Q: What does r²SCAN give for a neutral H interstitial in HfZrMoZn in F-43m (32-atom cell)?
A: The mean density of states in a window of roughly ±0.4 eV centred on E$_F$ is 0.706 states/eV per atom.

Q: What does PBEsol give for Ti$_2$MnIn in P4/mmm?
A: The mean density of states in a window of roughly ±0.4 eV centred on E$_F$ is 0.607 states/eV per atom.

Q: What does HSE06 give for the point defect Al$_\text{C}$ in Sn$_2$Si$_5$C in Pm (substitution level 1/4)?
A: The mean density of states in a window of roughly ±0.4 eV centred on E$_F$ is 0.119 states/eV per atom.

Q: What does PBEsol+SOC give for YMn6Ge6 in P6/mmm?
A: The mean density of states in a window of roughly ±0.4 eV centred on E$_F$ is 0.567 states/eV per atom, the maximum local spin moment is 2.065 Bohr magnetons and the maximum absolute m$_{orb}$ over all atomic sites is 0.032 Bohr magnetons.
In the lab, it shows an ordered moment of 1.98 μB (for Mn, 2 K, neutron diffraction).

Q: What does r²SCAN+rVV10 give for Pt substituting for Cu in Pd3CuGa2 in P4/mmm (1 in 4)?
A: The mean density of states in a window of roughly ±0.4 eV centred on E$_F$ is 0.327 states/eV per atom.

Task: estimate the HSE06 result for a neutral vacancy on the In sublattice in TmNi4In in F-43m (24-atom cell) (remark: doubtful).
Answer: mean density of states in a window of roughly ±0.4 eV centred on E$_F$ 0.454 states/eV per atom and total magnetization of the cell 13.19 Bohr magnetons

Task: estimate the r²SCAN result for CaNi$_2$In$_2$ in P$\bar{1}$.
Answer: mean density of states in a window of roughly ±0.4 eV centred on E$_F$ 0.628 states/eV per atom, shear modulus (VRH average) 26.91 GPa, Young's modulus E in the Hill approximation 71.68 GPa, Poisson's ratio ν$_H$ in the Hill approximation 0.332, polycrystalline longitudinal elastic wave velocity v$_l$ 4.082 km/s and transverse acoustic velocity v$_T$ in polycrystalline form 2.049 km/s

Q: What does HSE06+D3(BJ) give for the point defect Be$_\text{Pt}$ in 1T-PtSe$_2$ (substitution level 1/9)?
A: The mean density of states in a window of roughly ±0.4 eV centred on E$_F$ is 0.186 states/eV per atom.

Q: What does PBEsol give for the neutral point defect Hf$_\text{Ti}$ (14-fold site) in HfTi$_4$N in P$\bar{1}$ (periodic cell with 36 atoms)?
A: The mean density of states in a window of roughly ±0.4 eV centred on E$_F$ is 0.927 states/eV per atom.

Task: estimate the PBEsol result for CaY$_3$Pt$_8$ in P3m1.
Answer: mean density of states in a window of roughly ±0.4 eV centred on E$_F$ 0.622 states/eV per atom

Task: estimate the HSE06 result for La6In2Al in P31m.
Answer: mean density of states in a window of roughly ±0.4 eV centred on E$_F$ 0.969 states/eV per atom

Task: estimate the OFR2 result for the point defect Ga$_\text{Co}$ (site 4 of 4) in Co$_7$Cu in R$\bar{3}$m (x_Ga = 14.3%).
Answer: mean density of states in a window of roughly ±0.4 eV centred on E$_F$ 0.902 states/eV per atom, spin polarisation of the electronic states near the Fermi level -64.66 %, total magnetization of the cell 10.16 Bohr magnetons and maximum local spin moment 1.773 Bohr magnetons

Task: estimate the PBEsol result for Ni substituting for Zn (14-fold site) in LaPd4Zn8 in C2/m (1 in 16).
Answer: mean density of states in a window of roughly ±0.4 eV centred on E$_F$ 0.447 states/eV per atom

Task: estimate the MS1 result for WPt$_6$In in P4/mmm.
Answer: mean density of states in a window of roughly ±0.4 eV centred on E$_F$ 0.649 states/eV per atom

Task: estimate the r²SCAN result for a neutral Pt vacancy (next to 4 Se and 2 Te) in Pt2Se3Te in Pm (24-atom cell) (remark: doubtful: the cell, or its vacuum, may be too small for this result).
Answer: mean density of states in a window of roughly ±0.4 eV centred on E$_F$ 0.326 states/eV per atom

Q: What does HISS give for Fe26Ir in Fm-3m?
A: The mean density of states in a window of roughly ±0.4 eV centred on E$_F$ is 0.425 states/eV per atom, the spin polarisation of the electronic states near the Fermi level is -62.76 % and the maximum local spin moment is 3.051 Bohr magnetons.

Task: estimate the r²SCAN result for Ge substituting for Si (9-fold site) in Sc2ZrNi4Si4 in Immm (12.5% Ge).
Answer: mean density of states in a window of roughly ±0.4 eV centred on E$_F$ 0.476 states/eV per atom

Q: What does HSE06 give for AgCu$_3$Al$_{12}$ in Fmmm?
A: The mean density of states in a window of roughly ±0.4 eV centred on E$_F$ is 0.249 states/eV per atom.

Task: estimate the r²SCAN result for Pd substituting for Ag (site 1 of 5) in Au3Ag12Cu in P4/mmm (1 in 24).
Answer: mean density of states in a window of roughly ±0.4 eV centred on E$_F$ 0.294 states/eV per atom

Task: estimate the LDA result for a neutral Ga vacancy (5-fold site) in CaNiGa6 in P4/mmm (32-atom cell).
Answer: mean density of states in a window of roughly ±0.4 eV centred on E$_F$ 0.329 states/eV per atom

Q: What does HSE06 give for the neutral point defect Sc$_\text{Ga}$ in Sc$_4$AgZnGa$_2$ in R$\bar{3}$m (periodic cell with 32 atoms)?
A: The mean density of states in a window of roughly ±0.4 eV centred on E$_F$ is 0.577 states/eV per atom.

Q: What does HSE06 give for Sr2ZnGa3Al4 in P-4m2?
A: The mean density of states in a window of roughly ±0.4 eV centred on E$_F$ is 0.199 states/eV per atom.

Task: estimate the HISS result for the point defect Ca$_\text{Ni}$ in Cu3Au-type Ni$_3$Sn (x_Ca = 8.33%).
Answer: mean density of states in a window of roughly ±0.4 eV centred on E$_F$ 0.348 states/eV per atom

Task: estimate the PBEsol result for the point defect Na$_\text{Hf}$ in Hf$_2$ZrIr$_9$ in P4/mmm (substitution level 1/4).
Answer: mean density of states in a window of roughly ±0.4 eV centred on E$_F$ 0.836 states/eV per atom